hybrid DFT (HSE06) predicts that cubic intermetallic FeCo4Pt [F-43m, no. 216] (lattice fixed to that of NbCo4Pt) has a calculated band gap of 0.00 eV.

DFT (r2SCAN) predicts that rhombohedral intermetallic TiCo2Al2 [R3m, no. 160] (-1% uniaxial deformation along [0001]) has a calculated band gap of 0.00 eV.

hybrid DFT (HSE06) gives trigonal indium bismuth selenide In2Bi2Se5 [P-3m1, no. 164] a calculated band gap of 0.00 eV.

Experimentally, MoN (P63mc) at ambient pressure has a band gap of 0 eV (a metal, no gap). LDA (VWN) gives delta-molybdenum mononitride [P63mc, no. 186] (external pressure of 10 GPa) a calculated band gap of 0.00 eV.

LAK gives Ru3Ga [Fm-3m] (on the lattice of Co3Ga) a calculated band gap of 0.00 eV.

DFT-LDA predicts that tetragonal intermetallic Zr2MnIn [P4/mmm, no. 123] has a calculated band gap of 0.00 eV.

hybrid DFT (HSE06) gives tetragonal intermetallic Ta4VMn5 [P4/mmm, no. 123] (ε_biax = +1% in the (001) plane) a calculated band gap of 0.00 eV.

hybrid DFT (HSE06) gives Ag3Al5 [Cm] (+2% biaxial strain in the (001) plane, other dimensions held) a calculated band gap of 0.00 eV.

ωB97X gives hexagonal LuHI2 [P63/mmc, no. 194] (+1.6% uniaxial deformation along [11-20]) a calculated band gap of 8.08 eV.

HSE06@PBE predicts that antifluorite lithium sulfide [Fm-3m, no. 225] has a calculated band gap of 4.31 eV.

In the lab, unstrained Ga2S3 (Cc) shows a band gap of 3.4 eV. mBJ gives tetragonal gallium(III) sulfide (Ga2S3) [I41md, no. 109] (+2% strain along the [001] axis, no transverse cell relaxation) a calculated band gap of 3.73 eV.

PBEsol+DMFT predicts that tetragonal VK2Cl5Br [I4mm, no. 107] (lattice fixed to that of Tl2VCl5Br) has a calculated band gap of 0.00 eV.

hybrid DFT (HSE06) predicts that tetragonal intermetallic W2Ta3Ni [P4/mmm, no. 123] has a calculated band gap of 0.00 eV.

TASK predicts that rhombohedral ordered Cd0.6Mg0.4S0.2Se0.8 [R3m, no. 160] has a calculated band gap of 2.53 eV.

MN15 predicts that tetragonal magnesium sodium tin selenide MgNa2SnSe4 [I-4, no. 82] has a calculated band gap of 3.88 eV.

HSE06+D3(BJ) predicts that triclinic C6H12N2S4 [P-1, no. 2] (external pressure of 1 GPa) has a calculated band gap of 1.19 eV.